Computed values

PBEsol run on C40 vanadium disilicide finished: volume = 12 Å³/atom [experiment: volume 12.82 Å³/atom (diffraction)]
PBE run on ZnCd4SSe2Te2 [Cm] finished: volume = 30 Å³/atom
PBE run on intermetallic CuAuSn [I4/mmm] finished: volume = 19 Å³/atom
PBE+D3(BJ) run on lead tetrafluoride (PbF4) [I4/mmm] finished: volume = 16 Å³/atom [experiment: volume 14.48 Å³/atom (diffraction)]
SevenNet-l3i5 (machine-learned potential) run on indium gallium nitride (InGaN2) [P-4m2] finished: volume = 14 Å³/atom
MACE-MPA-0 (machine-learned potential) run on B2 NiMn [Pm-3m] finished: volume = 13 Å³/atom [experiment: volume 13.23 Å³/atom (diffraction)]
PET-OMat-S (machine-learned potential) run on Sc2S2Se [I-4m2] finished: volume = 25 Å³/atom
PBE+D3(BJ) run on Ti2Cl3I3 [Pm] finished: volume = 29 Å³/atom
SevenNet-l3i5+D3(BJ) (machine-learned potential) run on monoclinic hafnium oxide finished: volume = 11 Å³/atom [experiment: volume 11.53 Å³/atom (diffraction)]
SevenNet-l3i5+D3(BJ) (machine-learned potential) run on lanthanum lutetium yttrium oxide (LaLu2YO6) [Pm] finished: volume = 14 Å³/atom
PET-OMat-S (machine-learned potential) run on lanthanum nickel silicide (LaNiSi) [I4_1md] finished: volume = 20 Å³/atom
spline MEAM (force field) run on fcc titanium finished: volume = 18 Å³/atom [experiment: Ti (P63/mmc): volume 17.66 Å³/atom (diffraction)]
SevenNet-0 (machine-learned potential) run on SnSiO4 [C222_1] finished: volume = 18 Å³/atom
PBEsol run on rocksalt scandium monosulfide [Fm-3m] finished: volume = 17 Å³/atom [experiment: volume 17.23 Å³/atom (diffraction)]
PBE run on Pt5Au3 [I4/mmm] finished: volume = 16 Å³/atom
PBEsol run on Ba2Si3Ge [Imm2] finished: volume = 25 Å³/atom
r2SCAN run on intermetallic AlAg [P4/mmm] finished: volume = 16 Å³/atom [experiment: AlAg (R-3m): volume 17.18 Å³/atom (diffraction)]
PET-OMat-S+D3(BJ) (machine-learned potential) run on Rb4PdPtC4 [C2/m] finished: volume = 26 Å³/atom
optB88-vdW run on aluminum indium nitride (AlIn3N4) [P-43m] finished: volume = 15 Å³/atom
MACE-MPA-0 (machine-learned potential) run on Al2SbAs [R3m] finished: volume = 26 Å³/atom
r2SCAN+rVV10 run on Al2S3 [R-3c] finished: volume = 17 Å³/atom
PBEsol run on CdZnS2 [R3m] finished: volume = 22 Å³/atom
LDA run on Si2GeSn [Pmma] finished: volume = 23 Å³/atom
MACE-MPA-0 (machine-learned potential) run on CuAgO [Cmme] finished: volume = 16 Å³/atom
PET-OMAD-S (machine-learned potential) run on fluorite-type platinum dialuminide [Fm-3m] finished: volume = 17 Å³/atom [experiment: volume 17.20 Å³/atom (diffraction)]
MACE-MPA-0 (machine-learned potential) run on intermetallic Ni3AgZn4 [Cmmm] finished: volume = 13 Å³/atom
PET-MAD-S 1.6 (machine-learned potential) run on In5PAs4 [I-4m2] finished: volume = 28 Å³/atom
PET-MAD-S 1.6 (machine-learned potential) run on SnSiGe2 [C2/m] finished: volume = 25 Å³/atom
PBE run on Te2MoO9 [Cmmm] finished: volume = 14 Å³/atom
rigid-ion Morse (force field) run on beta-Al2TiO5 [Cmcm] (remark: doubtful: it relaxed to a cell whose proportions differ from the given one's by over 8%) finished: volume = 10 Å³/atom
PBEsol run on ferroelectric lithium tantalate finished: volume = 11 Å³/atom [experiment: volume 10.56 Å³/atom (diffraction)]
PBEsol run on Si3GeSn2 [Imm2] finished: volume = 25 Å³/atom